At the r²SCAN+rVV10 level, apatite-type Ba$_5$Re$_3$O$_{15}$I shows a bulk elastic modulus of 62 GPa.
According to r²SCAN, FeNi2B [Pnma] has a bulk elastic modulus of 225 GPa.
According to r²SCAN, Rb$_2$SrZn$_2$O$_4$ [C2/m] has a bulk elastic modulus of 56 GPa.
At the r²SCAN level, Sc2Mg3Co [P4/mmm] shows a bulk elastic modulus of 56 GPa.
At the r²SCAN level, BaCuO$_2$ [Cmcm] shows a bulk elastic modulus of 80 GPa. Measurements on BaCuO2 (Im-3m) find a bulk modulus of 114 GPa.
According to r²SCAN+rVV10, SrSc$_2$O$_2$ [I4/mmm] has a bulk elastic modulus of 46 GPa.
According to r²SCAN+rVV10, In$_7$VSe$_{20}$ [P1] has a bulk elastic modulus of 17 GPa.
At the r²SCAN level, RbCeTe$_2$ [R$\bar{3}$m] shows a bulk elastic modulus of 27 GPa.
According to r²SCAN+rVV10, Tl$_3$TaS$_4$ [I$\bar{4}$3m] has a bulk elastic modulus of 28 GPa.
According to r²SCAN, ThPb$_3$ [Pm$\bar{3}$m] has a bulk elastic modulus of 64 GPa.
According to r²SCAN, HfNiGa [P$\bar{6}$2m] has a bulk elastic modulus of 163 GPa.
At the r²SCAN+U+rVV10 level, Bi3Mn2O6Cl [P2/c] shows a bulk elastic modulus of 45 GPa.
According to r²SCAN, Ca$_3$Y$_4$S$_8$ [C2/m] has a bulk elastic modulus of 69 GPa.
At the r²SCAN+rVV10 level, BaCdGeTe$_4$ [Ama2] shows a bulk elastic modulus of 26 GPa.
At the r²SCAN level, NaNbN$_2$ [R$\bar{3}$m] shows a bulk elastic modulus of 143 GPa.
According to r²SCAN+rVV10, Bi$_3$ScSe$_6$ [P2$_1$/m] has a bulk elastic modulus of 40 GPa.
At the r²SCAN level, FeCo14Ge [P4/mmm] shows a bulk elastic modulus of 196 GPa.
According to r²SCAN+rVV10, CsBaBi [Pnma] has a bulk elastic modulus of 17 GPa.
According to r²SCAN+rVV10, Sc$_2$ZrO [Cmmm] has a bulk elastic modulus of 103 GPa.
According to r²SCAN+rVV10, In$_3$GaSnSb$_2$Te [Cm] has a bulk elastic modulus of 44 GPa.
At the r²SCAN level, Mg2TiRh3 [P-3m1] shows a bulk elastic modulus of 160 GPa.
According to r²SCAN, NdNiSn [Pnma] has a bulk elastic modulus of 85 GPa.
At the r²SCAN level, HfTi2Ge [P42/n] shows a bulk elastic modulus of 127 GPa.
At the r²SCAN level, ScZr$_2$N$_3$ [C2/m] shows a bulk elastic modulus of 247 GPa.
At the r²SCAN+rVV10 level, LaVSb$_3$ [Pbcm] shows a bulk elastic modulus of 71 GPa.
At the r²SCAN level, pyrite-type FeSe$_2$ shows a bulk elastic modulus of 124 GPa. In the lab, FeSe2 (marcasite type (ferroselite), Pnnm) shows a bulk modulus of 121.6 GPa (single crystal, 298 K, second-order Birch-Murnaghan fit to 46 GPa, X-ray diffraction under pressure).
At the GGA-PBEsol level, CuSn$_2$ [Fm$\bar{3}$m] shows a bulk elastic modulus of 74 GPa.
According to LDA, Nb$_3$Te$_2$ [I4/mmm] has a bulk elastic modulus of 68 GPa.
At the r²SCAN level, cubic CaAuBi shows a bulk elastic modulus of 58 GPa.
At the r²SCAN level, Sc3Zn3N [Fd-3m] shows a bulk elastic modulus of 112 GPa.
According to r²SCAN, 1T-TiTe2 [P-3m1] has a bulk elastic modulus of 21 GPa. When TiTe2 (P-3m1) is measured, the bulk modulus is 28.6 GPa (1T, CdI2-type trigonal, powder, high-pressure synchrotron XRD).
According to r²SCAN+rVV10, Cu$_2$Cd$_3$P$_{10}$ [R3m] has a bulk elastic modulus of 77 GPa.